DFT results

Q: What does DFT (r2SCAN) give for a (112̄0) slab of rhombohedral V₂MnCoSb₂ (R3m) (slab thickness = 6.2 Å) (remark: doubtful)?
A: The work function is 4.33 eV.

Q: What does DFT (PBE) give for a (001) slab of δ′-dititanium nitride (slab thickness = 8.8 Å)?
A: The work function is 3.53 eV.

Q: What does DFT (PBE) give for a slab cut parallel to the (112̄0) plane of metallic rhodium (Rh) (thickness ~8 Å, Co replacing the outermost Rh atoms)?
A: The work function is 4.46 eV.

Q: What does DFT (PBE) give for the (11-20) surface of GaAl3N4 (R-3m) (4.4 Å film)?
A: The work function is 4.53 eV.

Task: estimate the DFT (LDA) result for a (100) slab of tetragonal ScIrSi₃ (I4mm) (slab thickness = 8.1 Å).
Answer: work function 4.66 eV

Task: estimate the DFT (r2SCAN) result for a (100) slab of tetragonal La₂Ni₂In (P4/mbm) (slab thickness = 3.8 Å) (remark: doubtful).
Answer: work function 2.39 eV

Q: What does BLYP give for a (001) slab of cubic LiCd (Fd3̄m) (slab thickness = 11.3 Å)?
A: The work function is 3.05 eV.

Task: estimate the r2SCAN+rVV10 result for a (101̄0) slab of CdI2-type palladium ditelluride (slab thickness = 17.5 Å).
Answer: work function 4.90 eV

Q: What does DFT (PBE) give for the (001) surface of Hf3Zr2 (C2/m) (14.5 Å film)?
A: The work function is 3.67 eV.

Task: estimate the DFT (LDA) result for the (0001) surface of alpha-Ti (P63/mmc) (13.9 Å film).
Answer: work function 4.57 eV
When the (0001) surface of Ti (P63/mmc) is measured, the work function is 4.45 eV (hcp, (0001) face).

Task: estimate the DFT (LDA) result for a slab cut parallel to the (001) plane of GaAl₂ (~9 Å thick ({111} of the parent cubic lattice), outermost Al replaced by Cd).
Answer: work function 4.17 eV

Task: estimate the DFT (PBEsol) result for a (110) slab of tetragonal ruthenium oxide (RuO₂) (I4₁/amd) (slab thickness = 5.4 Å).
Answer: work function 4.80 eV
Measurements on RuO2 (tetragonal, P42/mnm) find a work function of 5.2 eV.

Task: estimate the DFT (LDA) result for a two-dimensional crystal of monoclinic molybdenum(IV) telluride (1-layer).
Answer: work function 4.73 eV
Experimentally, MoTe2 (1T' (monoclinic), P21/m) has a work function of 4.5 eV (film, UPS).

Q: What does DFT (r2SCAN) give for a (110) slab of tetragonal HfTaNbC₃ (I4mm) (slab thickness = 4.5 Å)?
A: The work function is 3.14 eV.

Q: What does DFT (LDA) give for a (010) slab of orthorhombic TiMo (Cmmm) (slab thickness = 7.0 Å)?
A: The work function is 4.96 eV.

Q: What does DFT (PBEsol) give for a (110) slab of B1 niobium(IV) carbide (slab thickness = 7.9 Å)?
A: The work function is 3.87 eV.
In the lab, NbC (Fm-3m) shows a work function of 4.02 eV (298 K).

Task: estimate the DFT (PBE) result for the (11-20) surface of ZrWC2 (P-6m2) (6.1 Å film).
Answer: work function 3.46 eV

Task: estimate the DFT (PBE) result for a (112̄0) slab of hexagonal W₂CSi (P6̄m2) (slab thickness = 8.9 Å).
Answer: work function 4.46 eV

Q: What does DFT (r2SCAN) give for the (001) surface of HfTa2C3 (I4/mmm) (13.5 Å film)?
A: The work function is 3.56 eV.

Task: estimate the DFT (PBEsol) result for a (100) slab of monoclinic RuRh (C2) (slab thickness = 12.6 Å).
Answer: work function 4.84 eV

Q: What does PBE+D3(BJ) give for a two-dimensional crystal of rhombohedral tantalum(IV) telluride (TaTe₂) (R3̄m) (3-layer)?
A: The work function is 4.42 eV.

Task: estimate the vdW-DF-C09 result for a two-dimensional crystal of monoclinic AlVSe₂Te₂ (Pm) (2-layer) (remark: doubtful).
Answer: work function 5.28 eV

Q: What does rVV10 give for the (001) surface of AlCu (C2/m) (4.3 Å film)?
A: The work function is 4.72 eV.

Task: estimate the optB88-vdW result for a (110) slab of orthorhombic TiTaSi₄ (F222) (slab thickness = 8.3 Å).
Answer: work function 4.44 eV

Task: estimate the DFT (PBEsol) result for the (110) surface of Heusler ScCu2In (Fm-3m) (4.5 Å film).
Answer: work function 4.09 eV

Q: What does PBEsol+D3 give for a (110) slab of tetragonal K₂Zn₆O₇ (P4₂/mnm) (slab thickness = 7.7 Å)?
A: The work function is 3.08 eV.

Task: estimate the DFT (PBE) result for a slab cut parallel to the (101̄0) plane of RhBi (thickness ~7 Å, Sn replacing the outermost Bi atoms).
Answer: work function 4.21 eV

Q: What does DFT (PBE) give for the (10-10) surface of TiCrC2 (R-3m) (5.1 Å film) (remark: doubtful)?
A: The work function is 4.34 eV.

Task: estimate the PBE+rVV10L result for the (010) surface of Pt4GeSi (C2/m) (8.0 Å film).
Answer: work function 5.10 eV

Task: estimate the DFT (PBEsol) result for a slab cut parallel to the (100) plane of CaBGeP (thickness ≈ 8 Å, indices referred to the ordered cell).
Answer: work function 3.73 eV

Task: estimate the DFT (PBEsol) result for the (110) surface of YScAs2 (P4/mmm) (11.2 Å film).
Answer: work function 4.17 eV

Q: What does r2SCAN+D3(BJ) give for a two-dimensional crystal of rhombohedral InSbSeTe₂ (R3m) (2-layer) (remark: doubtful)?
A: The work function is 5.62 eV.